Computed values

At the r2SCAN meta-GGA level, AlScN2 in P4/mmm shows a calculated smallest direct gap of 1.154 eV.
According to DFT (PBEsol), CsAuBr2Cl in Cm (+2.25% shear strain between [100] and [010]) has a calculated smallest direct gap of 0.318 eV.
According to PBE0@PBE, a sheet of Hf3S4Se2 (+1% uniaxial strain in its plane, at right angles to a shortest lattice vector, other dimensions held) has a calculated smallest direct gap of 2.715 eV.
At the mBJ level, cubic strontium titanium oxide shows a calculated smallest direct gap of 3.256 eV. Measurements on SrTiO3 (Pm-3m) find a smallest direct gap of 3.77 eV (cubic perovskite, single crystal, 300 K, spectroscopic ellipsometry).